Simulation summary

crystal  space group  case  functional  result  expt.
diamond-cubic germanium  -  under 1.5 GPa  PBEsol  a 5.632 Å; ρ 5.401 g/cc; mean NN distance 2.439 Å; shortest bond length from Ge to its first coordination sphere 2.439 Å; largest Ge–ligand distance in the first coordination shell 2.439 Å; volume change -2.128 %  Ge (Fd-3m) at ambient pressure: density 5.36 g/cm³ (298 K); Ge (diamond cubic, Fd-3m) at ambient pressure: a = 5.658 Å (high purity)
K2Te  Fm-3m  -  PBEsol  a 8.100 Å; ρ 2.572 g/cc; mean NN distance 3.507 Å  a = 8.15 Å (fluorite, X-ray diffraction), density 2.5 g/cm³
ZrTa2C3  Immm, no. 71  -  PBEsol  a 3.185 Å; length of lattice vector b 4.515 Å; unit cell dimension c 9.573 Å; ρ 11.80 g/cc; mean NN distance 2.233 Å  -
SrGaSnH  P3m1, no. 156  -  PBEsol  a 4.422 Å; unit cell dimension c 5.020 Å; ρ 5.412 g/cc; mean NN distance 2.173 Å  a = 4.483, c = 5.191 Å (diffraction)
fluorite-type lanthanum dihydride  -  -  PBEsol  a 5.595 Å; ρ 5.344 g/cc; mean NN distance 2.423 Å; shortest bond length from H to its first coordination sphere 2.423 Å; largest H–ligand distance in the first coordination shell 2.423 Å  a = 5.658 Å (diffraction), density 5.14 g/cm³ (fcc)
3R-silver indium oxide  -  -0.5% (0001) biaxial strain  PBEsol  a 3.258 Å; unit cell dimension c 18.88 Å; ρ 7.308 g/cc; mean NN distance 2.092 Å; shortest bond length from Ag to its first coordination sphere 2.067 Å; largest Ag–ligand distance in the first coordination shell 2.067 Å  unstrained AgInO2 (3-layer polytype, R-3m): a = 3.276, c = 18.875 Å (powder X-ray diffraction)
hcp magnesium  P6_3/mmc, no. 194  -1.5% (0001) biaxial strain  PBEsol  a 3.134 Å; unit cell dimension c 5.255 Å; ρ 1.806 g/cc; mean NN distance 3.134 Å; shortest bond length from Mg to its first coordination sphere 3.134 Å; largest Mg–ligand distance in the first coordination shell 3.190 Å  unstrained Mg (P63/mmc): density 1746 kg/m³, or 1.746 g/cm³ (293 K); unstrained Mg (hcp, P63/mmc): a = 3.21, c = 5.21 Å (298 K)
ZnTe (zinc telluride)  F-43m, no. 216  under 0.5 GPa  PBEsol  a 6.047 Å; ρ 5.797 g/cc; mean NN distance 2.618 Å; shortest bond length from Zn to its first coordination sphere 2.618 Å; largest Zn–ligand distance in the first coordination shell 2.618 Å; volume change -0.868 %  ZnTe (F-43m) at ambient pressure: density 5.7 g/cm³ (300 K); ZnTe (cubic, F-43m) at ambient pressure: a = 6.104 Å (300 K)
rock-salt barium telluride  -  -  PBEsol  a 6.948 Å; ρ 5.247 g/cc; mean NN distance 3.474 Å; shortest bond length from Ba to its first coordination sphere 3.474 Å; largest Ba–ligand distance in the first coordination shell 3.474 Å  a = 6.99 Å (powder, X-ray diffraction), density 5.13 g/cm³ (298 K)
InAl2N3  P3m1, no. 156  -3% (0001) biaxial strain  PBEsol  a 3.130 Å; unit cell dimension c 8.125 Å; ρ 5.076 g/cc; mean NN distance 1.907 Å; shortest bond length from N to its first coordination sphere 1.852 Å; largest N–ligand distance in the first coordination shell 2.151 Å  -
NaInO2 (sodium indate)  R-3m, no. 166  -1.5% uniaxial deformation along [0001]  PBEsol  a 3.246 Å; unit cell dimension c 16.15 Å; ρ 5.739 g/cc; mean NN distance 2.257 Å; shortest bond length from In to its first coordination sphere 2.202 Å; largest In–ligand distance in the first coordination shell 2.202 Å  unstrained NaInO2 (rhombohedral delafossite, R-3m): a = 3.235 Å (hexagonal setting)
ZrTaGe2  R-3m, no. 166  -  PBEsol  a 3.747 Å; unit cell dimension c 18.35 Å; ρ 9.320 g/cc; mean NN distance 2.629 Å  -